Formula	Symmetry	Case	Method	Result	lab value
SrB2S4	R-3	+1% biaxial strain in the (0001) plane	HSE06	unit cell dimension a 8.752 angstrom; unit cell dimension c 22.03 angstrom; ρ 2.429 g/cm3; average nearest-neighbor distance ⟨dNN⟩ 1.986 angstrom; distance from boron to the closest atom in its first coordination shell 1.789 angstrom; d_max from B to its first coordination shell 1.810 angstrom	unstrained SrB2S4 (R-3): a = 8.605, c = 21.542 Å (diffraction)
TiPdPb	F4̄3m, No. 216	-	HSE06	unit cell dimension a 6.242 angstrom; ρ 9.872 g/cm3; average nearest-neighbor distance ⟨dNN⟩ 2.703 angstrom	-
Cd₂Mg₃S₃Se₂	Imm2, No. 44	(010) in-plane biaxial strain of +0.8%	r2SCAN	unit cell dimension a 4.177 angstrom; lattice constant b 4.127 angstrom; unit cell dimension c 29.28 angstrom; ρ 3.631 g/cm3; average nearest-neighbor distance ⟨dNN⟩ 2.507 angstrom; distance from cadmium to the closest atom in its first coordination shell 2.562 angstrom	-
CuZrF₆	P1̄, No. 2	-	PBEsol	unit cell dimension a 5.478 angstrom; lattice constant b 5.480 angstrom; unit cell dimension c 5.600 angstrom; ρ 3.703 g/cm3; average nearest-neighbor distance ⟨dNN⟩ 2.002 angstrom	-
TiP-type HfAs	P63/mmc	+2% biaxial strain in the (0001) plane	r2SCAN	unit cell dimension a 3.863 angstrom; unit cell dimension c 12.44 angstrom; ρ 10.47 g/cm3; average nearest-neighbor distance ⟨dNN⟩ 2.690 angstrom; distance from arsenic to the closest atom in its first coordination shell 2.661 angstrom; d_max from As to its first coordination shell 2.780 angstrom	unstrained HfAs (TiAs type, P63/mmc): a = 3.765, c = 12.68 Å (298 K)
Pb2HgS2Cl2	C2/m	+2% biaxial strain in the (001) plane	HSE06	unit cell dimension a 14.53 angstrom; lattice constant b 4.361 angstrom; unit cell dimension c 9.225 angstrom; ρ 5.354 g/cm3; average nearest-neighbor distance ⟨dNN⟩ 2.628 angstrom; distance from chlorine to the closest atom in its first coordination shell 2.950 angstrom	-
Hf2Ti4NiSb	Pm	+1.6% biaxial strain in the (100) plane	r2SCAN	unit cell dimension a 5.132 angstrom; lattice constant b 5.245 angstrom; unit cell dimension c 5.335 angstrom; ρ 8.427 g/cm3; average nearest-neighbor distance ⟨dNN⟩ 2.600 angstrom; distance from titanium to the closest atom in its first coordination shell 2.469 angstrom	-
ordered Cd₀.₂₅Hg₀.₇₅S	I4̄2m, No. 121	-	HSE06	unit cell dimension a 5.921 angstrom; unit cell dimension c 11.85 angstrom; ρ 6.734 g/cm3; average nearest-neighbor distance ⟨dNN⟩ 2.559 angstrom	-
ZrNbO4	R-3m	-	r2SCAN	unit cell dimension a 3.565 angstrom; unit cell dimension c 17.39 angstrom; ρ 6.456 g/cm3; average nearest-neighbor distance ⟨dNN⟩ 2.161 angstrom; distance from oxygen to the closest atom in its first coordination shell 2.147 angstrom; d_max from O to its first coordination shell 2.530 angstrom	-
ZrTi₂MoN₄	R3m, No. 160	-	r2SCAN	unit cell dimension a 3.075 angstrom; unit cell dimension c 30.17 angstrom; ρ 6.836 g/cm3; average nearest-neighbor distance ⟨dNN⟩ 2.154 angstrom; distance from zirconium to the closest atom in its first coordination shell 2.237 angstrom; d_max from Zr to its first coordination shell 2.240 angstrom	-
KZn₄P₃	R3̄m, No. 166	-	PBEsol	unit cell dimension a 3.994 angstrom; unit cell dimension c 33.80 angstrom; ρ 4.199 g/cm3; average nearest-neighbor distance ⟨dNN⟩ 2.478 angstrom	a = 4.045, c = 34.184 Å (200 K, diffraction)
BaPdAs	P6̄m2, No. 187	-	r2SCAN	unit cell dimension a 4.356 angstrom; unit cell dimension c 4.787 angstrom; ρ 6.727 g/cm3; average nearest-neighbor distance ⟨dNN⟩ 2.834 angstrom	-
NbMo3CN3	P3m1	+1.6% biaxial strain in the (0001) plane	r2SCAN	unit cell dimension a 2.941 angstrom; unit cell dimension c 11.35 angstrom; ρ 8.495 g/cm3; average nearest-neighbor distance ⟨dNN⟩ 2.179 angstrom; distance from niobium to the closest atom in its first coordination shell 2.248 angstrom; d_max from Nb to its first coordination shell 2.257 angstrom	-
Mg₂YBiO₆	R3, No. 146	-	HSE06	unit cell dimension a 5.389 angstrom; unit cell dimension c 14.46 angstrom; ρ 6.061 g/cm3; average nearest-neighbor distance ⟨dNN⟩ 2.068 angstrom	-
Ho₂CN₂O₂	P3̄m1, No. 164	-	PBEsol	unit cell dimension a 3.682 angstrom; unit cell dimension c 8.093 angstrom; ρ 7.022 g/cm3; average nearest-neighbor distance ⟨dNN⟩ 1.794 angstrom	-
CuPt-ordered Ga2PAs	R3m	at 2 GPa	r2SCAN	unit cell dimension a 3.898 angstrom; unit cell dimension c 19.11 angstrom; ρ 4.861 g/cm3; average nearest-neighbor distance ⟨dNN⟩ 2.365 angstrom; distance from arsenic to the closest atom in its first coordination shell 2.405 angstrom; d_max from As to its first coordination shell 2.432 angstrom	-